triclinic LiSrAl3N4 in P-1, at the r2SCAN geometry; mBJ; calculated least direct gap 4.24 eV
perovskite BaSnO3; HSE06+D3; electronic permittivity 4.05 [experiment: electronic permittivity 3.3 (cubic perovskite, single crystal)]
tetragonal Mo5Si3 in I4/mcm; B3LYP; volume 14.5 Å³ per atom [experiment: volume 14.17 Å³/atom (diffraction)]
sylvanite (AgAuTe4); RPBE; lattice constant a 9.192 Å; lattice constant b 4.858 Å; lattice constant c 10.348 Å; cell angle β 123.61 degrees [experiment: b = 4.478 Å (X-ray structure refinement, on the paper's own axes)]
PdH in Fm-3m; PBE0; bulk modulus 188 GPa [experiment: bulk modulus 130 GPa (298 K, DAC XRD compression)]
CaGeO3 perovskite in Pnma; BLYP; formation energy -2.21 eV per atom [experiment: CaGeO3 (triclinic, P-1): formation enthalpy -1285.3 kJ/mol (298 K)]
orthorhombic CaZrO3; HSEsol; calculated band gap 5.67 eV
rock-salt AgCl in Fm-3m; PBE0; isotropic shear modulus 8.36 GPa; isotropic Young's modulus 23.5 GPa; isotropic Poisson's ratio 0.408; elastic constant C11 55.9 GPa; elastic constant C12 36.1 GPa; elastic constant C13 36.1 GPa [experiment: shear modulus 7.1 GPa, Young's modulus 20 GPa, Poisson's ratio 0.41 (cerargyrite), C11 60 GPa (NaCl structure), C12 36 GPa (single crystal, 298 K)]
wurtzite BeO in P63mc; r2SCAN0; Debye temperature 1311 K [experiment: Debye temperature 1173 K (approximate)]
wurtz-stannite Cu2CdSiS4; rev-vdW-DF2; lattice constant a 7.626 Å; lattice constant b 6.454 Å; lattice constant c 6.262 Å [experiment: a = 7.609, b = 6.481, c = 6.249 Å (single crystal, 296 K, single-crystal XRD, on the paper's own axes)]
wurtzite MgTe in P63mc; rVV10; lattice constant a 4.615 Å; lattice constant c 7.501 Å [experiment: a = 4.54, c = 7.395 Å]
orthorhombic Sr2SnSe5 in P21212; vdW-DF-cx; calculated band gap 0.81 eV
L12 FePd3 in Pm-3m; r2SCAN; lattice constant a 3.862 Å [experiment: a = 3.849 Å]
orthorhombic CsHoZnTe3 in Cmcm, at the r2SCAN+rVV10 geometry; r2SCAN+rVV10 with independent particles and HSE06's gap, where absorption reaches 1 per μm (remark: 4f levels left out); calculated optical gap 2.25 eV [experiment: band gap 2.12 eV (orthorhombic, approximate)]
monoclinic Na2In2GeS6 in Cc; PBE; volume 26.7 Å³ per atom [experiment: volume 25.07 Å³/atom (293 K, diffraction)]
D022 TiAl3; HSE06+D3; formation energy -0.45 eV per atom [experiment: formation enthalpy -34 kcal/mol]